Calculated properties

compound  symmetry  theory  remark  net magnetic moment [μB/atom]  observed
Ga2Co3Mn  P4/nmm  r2SCAN  -  0.0  -
CdTl2Br8  C2/m  r2SCAN+rVV10  -  0.0  -
Ga3ZnZr3  C2/m  r2SCAN  -  0.0  -
ThPtGa3  I4mm  r2SCAN  -  0.0  -
double perovskite MoNiBa2O6  -  r2SCAN+U+rVV10  -  0.0  -
SnCa7N6  Ibam  HSE06  -  0.0  -
InScTe3  P3m1  r2SCAN+rVV10  -  0.0  -
Sn16Zn15PdSb16P16  P1  r2SCAN+rVV10  -  0.0  -
SnNiNd  Pnma  r2SCAN  4f moments left out  0.0  saturation moment per atom = 0.64 μB (single crystal, in a saturating field, along b, 2 K, SQUID magnetometry)
Hg27S26Cl  F-43m  HSEsol  -  0.0  -
Hf2PSe2  R-3m  r2SCAN  -  0.0  -
Sc4LiO5  I4/m  r2SCAN+rVV10  -  0.0  -